## ordered W0.5Mo0.5 (#131)
PET-OMat-S (machine-learned potential) results
volume per atom: 16.2 Å3/atom

## TiNbRh4Al2 (Pmm2)
GAM results
volume per atom: 14.9 Å3/atom

## PbSn5S6 (C2/m)
hybrid DFT (HSE06) results
volume per atom: 24.6 Å3/atom

## VRuCu2 (P4/mmm)
DFT-LDA results
volume per atom: 11.9 Å3/atom

## Sc2InN3 (#139), +2.25% isotropic strain within the (001) plane
DFT (r2SCAN) results
volume per atom: 12.2 Å3/atom

## CaYPt4In2 (#187)
N12 results
volume per atom: 20.0 Å3/atom

## TeO2 (tellurium dioxide) (#5), external pressure of 4.5 GPa
PET-OMat-S (machine-learned potential) results
volume per atom: 14.3 Å3/atom
measured: TeO2 (P41212) at ambient pressure: volume 14.66 Å³/atom (diffraction)

## TiRu5Si4 (#123)
r²SCAN+D3(BJ)-ATM results
volume per atom: 12.7 Å3/atom

## RuGe2 (#12), uniaxial [100] strain of +0.5%
hybrid DFT (HSE06) results
volume per atom: 15.3 Å3/atom

## ordered Si0.5Sn0.5 (#186), external pressure of 1 GPa
DFT-LDA results
volume per atom: 25.5 Å3/atom

## Ba2Ag5LaSe5S (#8), +0.5% isotropic strain within the (010) plane
DFT (PBEsol) results
volume per atom: 25.0 Å3/atom

## BaMn2Sn2 (#139)
DFT (r2SCAN) results
volume per atom: 26.6 Å3/atom

## ZrTiGe2O8 (#71), external pressure of 5 GPa
SCAN0 results
volume per atom: 10.1 Å3/atom

## RhPt5 (C2/m), +2.4% uniaxial strain along [100]
SevenNet-0 (machine-learned potential) results
volume per atom: 15.5 Å3/atom

## RbBrF6 (rubidium hexafluorobromate) (#166)
hybrid DFT (HSE06) results
volume per atom: 17.4 Å3/atom

## Ni2AgSn (#63)
DFT (r2SCAN) results
volume per atom: 14.5 Å3/atom